Compound  Space group  System  Method  Remark  Energy of formation [eV/atom]  measured
CSi7  R3m  -  PET-OMAD-S (machine-learned potential)  -  0.20  -
HfSiC2  P3m1  -  r2SCAN  -  0.27  -
Zr-Ir-Co compound Zr4Ir7Co  C2/m  -  PBEsol  -  -0.66  -
GeSc3SbSe7  P3m1  -  rev-vdW-DF2  -  -1.15  -
barium hafnium indium silicide (BaHfInSi2)  Cmmm  -  PET-OMat-S (machine-learned potential)  -  -0.22  -
Nb3Cr2FeB  Fd-3m  -  PBE  -  -0.07  -
molybdenum iron selenide (Mo4FeSe8)  F-43m  -  r2SCAN  doubtful: it includes the strain energy of another functional's geometry  -0.59  -
PbZr3C2Ge2  Cmm2  -  PBEsol  doubtful: it includes the strain energy of another functional's geometry  0.18  -
tin oxide (Sn6O)  P-31c  -  rev-vdW-DF2  -  -0.22  -
B2 IrAl  Pm-3m  -  PBEsol  -  -0.94  formation enthalpy -185.5 kJ/mol, or -0.9613 eV/atom (powder, direct synthesis calorimetry)
iron antimonide (FeSb2)  Pnnm  started as Pnnm  rVV10  -  0.06  formation enthalpy -15.1 kJ/mol (298 K)
SnReSe4  P2/m  -  r2SCAN  doubtful: it includes the strain energy of another functional's geometry  -0.24  -